HISS run on SiO2 (P1, No. 1) finished: computed smallest direct gap = 8.588 eV [measured: SiO2 (P42/mnm): optical gap 8.75 eV (single crystal, 290 K, optical absorption threshold)]
GGA-PBEsol run on ordered Sn0.1Si0.3Ge0.6 (Cm, No. 8), pressure: 4 GPa (remark: without LO-TO splitting) finished: highest zone-center phonon frequency = 417 cm⁻¹
r2SCAN+rVV10 run on CaMgK2I6 (Pm, No. 6) finished: formation energy = -1.80 eV per atom
GGA-PBEsol run on Cd2Zn2Se3Te (Pm) finished: transverse speed of sound in a polycrystal = 1.847 km/s, elastic Debye temperature = 207.0 K
r²SCAN run on kesterite Cu2ZnGeTe4, -0.5% biaxial strain parallel to (001) (remark: without LO-TO splitting) finished: highest zone-center phonon frequency = 216 cm⁻¹
GGA-PBEsol run on WTaNbAl9 (Fmm2, No. 42) (remark: without LO-TO splitting) finished: highest zone-center phonon frequency = 393 cm⁻¹
PET-OMat-S (machine-learned potential) run on Pb2IrRhN2 (Pmmm) finished: lowest optical phonon at the zone centre (negative if imaginary) = -33.52 cm⁻¹
TPSSh run on In2AlGaP2Sb2 (Cm), -2.4% biaxial strain in the (010) plane finished: computed band gap = 1.22 eV
r²SCAN run on MgCaGe2P4 (I-4, No. 82) finished: lowest optical phonon at the zone centre (negative if imaginary) = 95.30 cm⁻¹, mean electronic relative permittivity = 8.825, long-wavelength refractive index (mean over directions) = 2.971
r2SCAN+rVV10 run on SrIrNiB2 (I-4m2, No. 119) finished: volume = 14.7 Å³ per atom
rVV10 run on MgMnSi (P4/nmm, No. 129) (remark: not the ground state) finished: lowest optical phonon at the zone centre (negative if imaginary) = 173.5 cm⁻¹
GGA-PBEsol run on GaAlB3N5 (R3m, No. 160), +0.75% biaxial strain parallel to (0001) finished: energy relative to the unstrained cell = 1.682 meV/atom, mean in-plane stress, positive in tension = 4.527 GPa